{"compound": "Ti5NbC3N3", "space_group": "Cm, #8", "system": "uniaxial strain ∥ [100]: -2.4%", "method": "r2SCAN meta-GGA", "mean atomic volume [Å3/atom]": 10}
{"compound": "GaSb", "method": "RPBE+D3", "mean atomic volume [Å3/atom]": 30}
{"compound": "Li4Tl3GaSe8", "space_group": "R3m, #160", "method": "PET-OMAD-S (machine-learned potential)", "mean atomic volume [Å3/atom]": 26}
{"compound": "GaAlO3", "space_group": "Pm-3m, #221", "method": "revTPSS", "mean atomic volume [Å3/atom]": 10}
{"compound": "LiNbS3", "space_group": "Cc, #9", "system": "P = 16 GPa", "method": "DFT (PBEsol)", "mean atomic volume [Å3/atom]": 15}
{"compound": "Ni", "space_group": "Im-3m, #229", "method": "r2SCAN meta-GGA", "mean atomic volume [Å3/atom]": 11, "measured": "Ni (Fm-3m): volume = 10.94 Å³/atom (diffraction)"}
{"compound": "AuAgGa2", "space_group": "Fm-3m", "system": "at 3 GPa", "method": "PBEsol+D3(BJ)", "mean atomic volume [Å3/atom]": 16}
{"compound": "HfWC2", "space_group": "R-3m, #166", "system": "uniaxial strain ∥ [1-100]: +2%", "method": "DFT (PBE)", "mean atomic volume [Å3/atom]": 11}
{"compound": "CdMgTe2", "space_group": "P4/mmm", "method": "DFT (PBE)", "mean atomic volume [Å3/atom]": 28}
{"compound": "AlB3N4", "space_group": "Imm2, #44", "system": "P = 2 GPa", "method": "r2SCAN+D3(BJ)", "mean atomic volume [Å3/atom]": 10}
{"compound": "Ge3HfO8", "space_group": "Immm, #71", "system": "uniaxial strain ∥ [010]: -0.75%", "method": "DFT (PBEsol)", "mean atomic volume [Å3/atom]": 10}
{"compound": "ordered In0.5Ga0.5As", "space_group": "P3m1, #156", "method": "DFT (PBEsol)", "mean atomic volume [Å3/atom]": 25}
{"compound": "SrCa6Si", "space_group": "P4/mmm, #123", "method": "SevenNet-0 (machine-learned potential)", "mean atomic volume [Å3/atom]": 36}
{"compound": "β-cristobalite-like CO2", "method": "MACE-MPA-0+D3(BJ) (machine-learned potential)", "mean atomic volume [Å3/atom]": 8, "measured": "CO2 (Pa-3): volume = 14.82 Å³/atom (150 K, diffraction)"}
{"compound": "BaCaAsI", "space_group": "Pmm2, #25", "method": "DFT (PBEsol)", "mean atomic volume [Å3/atom]": 46}
{"compound": "Rh3Ge2Se2", "space_group": "R-3m", "method": "SevenNet-l3i5 (machine-learned potential)", "mean atomic volume [Å3/atom]": 17}
{"compound": "TaP2SbO10", "space_group": "P4mm, #99", "method": "MACE-MPA-0 (machine-learned potential)", "mean atomic volume [Å3/atom]": 15}
{"compound": "Pb2HfZrO6", "space_group": "Fm-3m, #225", "method": "SCAN", "mean atomic volume [Å3/atom]": 14}
{"compound": "4H-SiC", "space_group": "P6_3mc, #186", "system": "+1.2% (0001) biaxial strain", "method": "DFT (PBE)", "mean atomic volume [Å3/atom]": 11, "measured": "unstrained SiC (R3m): volume = 10.33 Å³/atom (diffraction)"}
{"compound": "Na2GeO3", "space_group": "Cmc2_1, #36", "system": "+1.5% (001) biaxial strain", "method": "r2SCAN meta-GGA", "mean atomic volume [Å3/atom]": 14, "measured": "unstrained Na2GeO3 (Cmc21): volume = 13.83 Å³/atom (diffraction)"}
{"compound": "Sc3GaO6", "space_group": "R3, #146", "method": "DFT (PBE)", "mean atomic volume [Å3/atom]": 11}
{"compound": "BaSrHfNbO6", "space_group": "I-4m2", "method": "MACE-MPA-0 (machine-learned potential)", "mean atomic volume [Å3/atom]": 14}
{"compound": "Au4AgIn2Sn", "space_group": "Pmm2", "system": "-2.25% uniaxial strain along [100]", "method": "r2SCAN meta-GGA", "mean atomic volume [Å3/atom]": 21}
{"compound": "Sn2SiGeO8", "space_group": "Immm", "system": "+3% biaxial strain in the (001) plane", "method": "rigid-ion Morse (force field)", "mean atomic volume [Å3/atom]": 11}
{"compound": "RbOH", "space_group": "P2_1/m, #11", "method": "DFT-LDA", "mean atomic volume [Å3/atom]": 15}
{"compound": "WTiNb2O8", "space_group": "Pm, #6", "system": "uniaxial strain ∥ [001]: +1%", "method": "DFT (PBEsol)", "mean atomic volume [Å3/atom]": 11}
{"compound": "Sc3GaSi", "space_group": "Pm-3m, #221", "method": "PBE+rVV10L", "mean atomic volume [Å3/atom]": 24}
{"compound": "PbGeCSe", "space_group": "R3m", "method": "DFT-LDA", "mean atomic volume [Å3/atom]": 19}
{"compound": "zinc-blende ZnS", "system": "-1% (111) biaxial strain", "method": "MS2", "mean atomic volume [Å3/atom]": 19, "measured": "unstrained ZnS (F-43m): volume = 19.09 Å³/atom (diffraction)"}
{"compound": "VHfCN", "space_group": "I-4m2, #119", "method": "r2SCAN meta-GGA", "mean atomic volume [Å3/atom]": 11}
{"compound": "Li4NiHg2Sn", "space_group": "R3m, #160", "system": "uniaxial strain ∥ [0001]: +0.8%", "method": "r2SCAN meta-GGA", "mean atomic volume [Å3/atom]": 16}
{"compound": "MgYAuPb", "space_group": "F-43m", "method": "MS2", "mean atomic volume [Å3/atom]": 23}